With r2SCAN, we obtain for tetragonal PtIn10 (space group No. 123) a volume of 25 Å³/atom.
With r2SCAN+rVV10, we obtain for orthorhombic RbKSe3 (space group No. 36) a volume of 31 Å³/atom.
With r2SCAN+rVV10, we obtain for cubic CABB a volume of 35 Å³/atom.
With r2SCAN, we obtain for HfCoSi (space group Pnma) a volume of 14 Å³/atom.
With r2SCAN, we obtain for tetragonal AcGaO3 (space group No. 140) a volume of 12 Å³/atom.
With r2SCAN, we obtain for orthorhombic Hf2Be2Zn (space group No. 65) a volume of 15 Å³/atom.
Calculations on trigonal CaCuI (space group No. 164) with rev-vdW-DF2 yield a volume of 29 Å³/atom.
Calculations on monoclinic PbP2N4 (space group No. 8) with r2SCAN+rVV10 yield a volume of 13 Å³/atom.
Calculations on orthorhombic BaRu2Ga2 (space group No. 70) with PBEsol yield a volume of 21 Å³/atom.
With r2SCAN+rVV10, we obtain for BaSbO2I (space group Cmcm) a volume of 24 Å³/atom.
Calculations on Al3BS6 (space group P1) with HSE06 yield a volume of 19 Å³/atom.
With r2SCAN, we obtain for tetragonal magnesium nitride chloride (Mg2NCl) (space group No. 122) a volume of 18 Å³/atom.
With r2SCAN, we obtain for gahnite (zinc aluminate) a volume of 9 Å³/atom. In the lab, it shows a volume of 9.44 Å³/atom (diffraction).
Calculations on monoclinic Ca2C2AsN3 (space group No. 5) with optB86b-vdW yield a volume of 20 Å³/atom.
Calculations on hexagonal manganese(II) selenide (MnSe) (space group No. 194) with r2SCAN+rVV10 yield a volume of 20 Å³/atom. As measured, MnSe (P63mc) has a volume of 24.70 Å³/atom (diffraction).
With r2SCAN+D3, we obtain for trigonal CaSiAsBr3 (space group No. 156) a volume of 29 Å³/atom.
With r2SCAN+rVV10, we obtain for Ra2YSbO6 (space group Fm-3m) a volume of 15 Å³/atom.
Calculations on tetragonal BeMn2Si2O7 (space group No. 113) with r2SCAN yield a volume of 10 Å³/atom.
With PBE, we obtain for tetragonal LiBaAuBiP (space group No. 129) a volume of 25 Å³/atom.
Calculations on tetragonal KCu4In4 (space group No. 87) with r2SCAN yield a volume of 23 Å³/atom.
With r2SCAN, we obtain for tetragonal CdClF (space group No. 129) a volume of 17 Å³/atom.
Calculations on monoclinic Hg2MoTe2O8 (space group No. 15) with HSE06 yield a volume of 25 Å³/atom.
Calculations on rhombohedral Rb2MoO3(SeO3) (space group No. 160) with r2SCAN yield a volume of 16 Å³/atom. Experimentally, Rb2MoO3(SeO3) (Pnma) has a volume of 17.39 Å³/atom (diffraction).
With r2SCAN, we obtain for hexagonal CaPdP (space group No. 194) a volume of 20 Å³/atom.
Calculations on tetragonal SrNiSb (space group No. 109) with r2SCAN yield a volume of 25 Å³/atom.
Calculations on V6RhGa (space group Pm-3) with r2SCAN yield a volume of 13 Å³/atom.
With r2SCAN, we obtain for rhombohedral Na5Sb2 (space group No. 166) a volume of 29 Å³/atom.
Calculations on monoclinic CsSbO2 (space group No. 15) with HSE06 yield a volume of 25 Å³/atom.
Calculations on tetragonal ZrAu2Zn (space group No. 123) with r2SCAN yield a volume of 18 Å³/atom.
With r2SCAN+rVV10, we obtain for monoclinic Li2SeCl6 (space group No. 5) a volume of 22 Å³/atom.
With r2SCAN, we obtain for epsilon1-Cu3Ge (space group Pmmn) a volume of 12 Å³/atom.
Calculations on monoclinic Nb2SbH2Te3 (space group No. 6) with r2SCAN yield a volume of 21 Å³/atom.